Calculated properties

crystal & space group & case & method & remark & result & measured \\
\hline
IrRhAl4 & C2/m & - & HSE06 & - & calculated band gap 0.00 eV & - \\
α′-InAg$_{3}$ & #221 & under uniaxial strain of -1% in the [111] direction & PBEsol & doubtful: the k-mesh, or the interpolation on it, may be too coarse & volume 17.7 Å³/atom & unstrained InAg3 (Pm-3m): volume 17.79 Å³/atom (diffraction) \\
InCo$_{2}$Cr & #139 & - & SevenNet-0 (machine-learned potential) & - & volume 13.3 Å³/atom & - \\
Cu$_{7}$P & #225 & - & LDA (VWN) & - & density of states within about 0.2 eV of the Fermi level 0.316 states/eV per atom & - \\
AlInWO₆ & P312 & +2% biaxial strain in the (10-10) plane, other dimensions held & HSE06 & - & calculated band gap 3.54 eV & - \\
InCdPS & #160 & under uniaxial strain of -2.4% in the [0001] direction & r2SCAN & - & energy relative to the unstrained cell 4.342 meV/atom; uniaxial stress, positive in tension -2.170 GPa & - \\
NbW & #11 & - & r2SCAN & - & electron-phonon coupling constant λ 0.314; electrons' mean free path at 300 K 12.64 nm & - \\
In3Al2AsSb4 & R3m & at 2 GPa & r2SCAN & - & lowest optical phonon at the zone centre (negative if imaginary) 27.39 cm⁻¹ & - \\
In$_{4}$YLa$_{3}$O$_{12}$ & #6 & - & PBEsol & - & bulk modulus 155 GPa & - \\
CrSbF6 & R-3 & - & OFR2 & - & largest spin moment on one atom 2.816 μB & - \\
CoSi2 & I4/mcm & - & r2SCAN & - & density of states within about 0.4 eV of the Fermi level 0.334 states/eV per atom; highest zone-centre vibration of the computed cell 437.9 cm⁻¹ & - \\
K2SICl3Br2 & Fmm2 & - & r2SCAN & - & density 3.079 g/cm³; mean distance to the nearest neighbour 2.696 Å; lattice constant a 10.08 Å; lattice constant b 10.41 Å; lattice constant c 10.35 Å; mean distance from the K site to its 12 nearest neighbours 3.637 Å & - \\
AlZnRbBr$_{6}$ & #149 & - & PET-OMAD-S (machine-learned potential) & - & volume 32.2 Å³/atom & - \\
Ag2CdZrTe4 & I-42m & - & PET-OMat-S (machine-learned potential) & - & shear modulus (Hill average) 6.52 GPa; Young's modulus (Hill average) 18.49 GPa; elastic constant C11 41.95 GPa; elastic constant C12 37.05 GPa; elastic constant C13 34.14 GPa; elastic constant C33 45.52 GPa & - \\
BiBa$_{2}$SbO$_{6}$ & #148 & - & PBEsol & without LO-TO splitting & highest zone-center phonon frequency 656 cm-1 & - \\
KRbCl2F2 & Cmcm & - & r2SCAN & - & formation energy -2.00 eV/atom & - \\